DFT results

Within MACE-MPA-0 (machine-learned potential), Ru₃PdCo₄ in P6̄m2, hexagonal (remark: not the ground state) is found to have a stiffness matrix element C44 of 98.68 GPa, a Hill-averaged Poisson ratio of 0.274, a longitudinal acoustic velocity (polycrystalline average) of 5.844 km s⁻¹, a vt (polycrystal) of 3.263 km s⁻¹ and a Debye temperature derived from elastic moduli of 464.2 K.

Au₄CaP₂ in R3̄m, rhombohedral was studied in PET-MAD-S 1.6 (machine-learned potential), where its stiffness matrix element C44 equals 15.31 GPa, its Hill-averaged Poisson ratio equals 0.391, its longitudinal acoustic velocity (polycrystalline average) equals 3.136 km s⁻¹, its vt (polycrystal) equals 1.326 km s⁻¹ and its Debye temperature derived from elastic moduli equals 167.1 K.

Within DFT-r2SCAN, PdNiFe₈Mn₄ in C2, monoclinic (remark: doubtful: it includes the strain energy of another functional's geometry) is found to have a formation enthalpy of 0.3 eV per atom.

Within HSE06+D3, Mo₂ZrO₈ in P3̄m1, trigonal (+2% uniaxial strain along [1-100]) is found to have a mean lateral strain ε_lat of -1.266 %.

Pd₅TaSi in P4/mmm, tetragonal was studied in LDA+SOC, where its calculated E_gap equals 0.0 eV.

Zn₄CdO₅ in I4/mmm, tetragonal (+2% biaxial strain in the (001) plane) was studied in DFT-PBEsol, where its volume equals 11 A^3/atom.

Within DFT-HSE06, BaSi₇P₁₀ in P1, triclinic (+1.6% biaxial strain in the (001) plane) is found to have a calculated E_gap of 1.5 eV.

Within PBE0, TaScBa₂O₆ in Pmm2, orthorhombic is found to have a calculated direct band gap of 3.392 eV. In the lab, TaScBa2O6 (Fm-3m) shows a band gap of 4.66 eV (powder, diffuse reflectance).